Sn2Mg3O5 (I4/mmm)
functional: TPSS
hole effective mass (harmonic mean over directions): 0.868 m_0

BiAlMg14 (P-6m2)
functional: SCAN
electronic density of states near the Fermi level (within about 0.4 eV): 0.395 states/eV per atom

GeSiO4 (Cc)
functional: PBEsol
atomic volume: 15.1 A^3/atom

PtTiSi2 (Pmn2_1), (001) plane strained biaxially by +1.5%, remaining dimensions unchanged
functional: optB88-vdW
electronic density of states near the Fermi level (within about 0.2 eV): 0.446 states/eV per atom

Co2Mn2N (Cmmm)
functional: PBEsol
remark: doubtful
spin polarisation of the electronic states near the Fermi level: 38.03 %

MoPtS4 (P-6m2), +0.8% uniaxial strain along [11-20]
functional: PBE+D3(BJ)
lattice parameter c: 11.73 Å
volumetric mass density: 6.469 g/cm^3
average nearest-neighbour interatomic distance: 2.417 Å
minimum first-shell distance around S: 2.414 Å
longest S bond length in the first coordination shell: 2.428 Å
avg. transverse strain εT: -0.230 %

HfAg (P4/nmm)
functional: PET-OMAD-S (machine-learned potential)
remark: without LO-TO splitting
highest phonon wavenumber at q = 0 (without LO–TO splitting): 165 cm^-1

Pb3Ge2Te5 (R-3m)
functional: PET-OMat-S (machine-learned potential)
incompressibility: 44 GPa

ZnMgSe2 (P3m1), +0.8% (0001) biaxial strain
functional: PBEsol+D3(BJ)
remark: without LO-TO splitting
highest phonon wavenumber at q = 0 (without LO–TO splitting): 310 cm^-1

trigonal Te (P3121), -2.25% uniaxial strain along [11-20]
functional: PBEsol
remark: without LO-TO splitting
highest phonon wavenumber at q = 0 (without LO–TO splitting): 125 cm^-1
lab value: unstrained Te (trigonal, P3121): highest zone-centre phonon = 140 cm⁻¹ (300 K, Raman scattering)

Ge7Si (P3m1), +3% biaxial strain in the (0001) plane
functional: PBEsol
unit cell dimension a: 4.109 Å
lattice parameter c: 12.93 Å
volumetric mass density: 4.710 g/cm^3
average nearest-neighbour interatomic distance: 2.460 Å
minimum first-shell distance around Si: 2.405 Å
longest Si bond length in the first coordination shell: 2.482 Å

ZrSnSi2O8 (I-4m2), in the SnGeSi2O8 lattice
functional: HSE06
calculated electronic band gap: 5.65 eV

TiAl2SrO6 (R32), pressure: 12 GPa
functional: LDA
calculated minimum direct band gap: 1.964 eV

VCr (Pm-3m)
functional: PBE
atomic volume: 12.4 A^3/atom

InCu (P4/mmm)
functional: PBEsol
electronic density of states near the Fermi level (within about 0.2 eV): 0.359 states/eV per atom
Fermi velocity averaged over the Fermi surface: 11.18 10⁵ m/s

CdZn5O6 (P3m1)
functional: PBE
atomic volume: 13.1 A^3/atom

Ti3ZrO8 (C222), uniaxially strained by +2% along [001], zero transverse strain
functional: rigid-ion Morse (force field)
E_strained − E_unstrained: 4.993 meV/atom
uniaxial stress σ (positive in tension): 6.429 GPa

MoCrW2O12 (Imm2)
functional: SCAN
remark: doubtful: it includes the strain energy of another functional's geometry
formation energy from the elements: -1.98 eV/atom

WMnSrBaO6 (F-43m), pressure: 12 GPa
functional: r2SCAN
remark: doubtful: the k-mesh, or the interpolation on it, may be too coarse
largest atomic spin magnetic moment: 3.784 μB

MoHfP (P-62m)
functional: PBEsol
formation energy from the elements: -1.06 eV/atom

InGaNSb (R3m)
functional: rev-vdW-DF2
electronic density of states near the Fermi level (within about 0.2 eV): 0.210 states/eV per atom

Bi2Sb2Se3Te3 (Cm), under +2.25% shear between [001] and [010]
functional: PET-OMAD-S+D3(BJ) (machine-learned potential)
E_strained − E_unstrained: 1.026 meV/atom
shear stress: 0.523 GPa

TlSbPF (R3m), +0.75% uniaxial deformation along [1-100]
functional: LDA
remark: doubtful: it relaxed to a cell whose proportions differ from the given one's by over 8%
E_strained − E_unstrained: 0.164 meV/atom
uniaxial stress σ (positive in tension): 0.341 GPa

TaBiSr2O6 (P4/mmm)
functional: PBEsol
electronic density of states near the Fermi level (within about 0.2 eV): 0.107 states/eV per atom

TiO2 (P4_2/nmc), pressure: 10 GPa
functional: PBE
volumetric mass density: 4.642 g/cm^3
average nearest-neighbour interatomic distance: 1.892 Å
minimum pair distance r_min around Ti sites: 1.892 Å
lab value: TiO2 (rutile, P42/mnm) at ambient pressure: density = 4.26 g/cm³ (specific gravity)

GaIn3 (Cmmm)
functional: PET-OMat-S (machine-learned potential)
remark: without LO-TO splitting
highest phonon wavenumber at q = 0 (without LO–TO splitting): 119 cm^-1

Al2SeS, freestanding sheet, in-plane εxx = εyy = +3%
functional: r2SCAN+D4
calculated electronic band gap: 2.21 eV

GeSi5N8 (Pm), -0.8% (001) biaxial strain
functional: PBEsol
atomic volume: 10.7 A^3/atom

RbPbI2Br (P4/mmm), at 1 GPa
functional: SCAN
hole effective mass (harmonic mean over directions): 0.121 m_0

Na6CTe (P-6m2)
functional: PBE
remark: doubtful: it includes the strain energy of another functional's geometry
formation energy from the elements: 0.18 eV/atom

CoPtGeSi (Pm)
functional: SevenNet-l3i5 (machine-learned potential)
Hill-averaged shear modulus GH: 41.92 GPa
polycrystalline Young's modulus (Hill): 115.3 GPa

CdI2-type HfSe2
functional: GW (G₀W₀@PBE)
calculated electronic band gap: 0.95 eV
lab value: band gap = 1.1 eV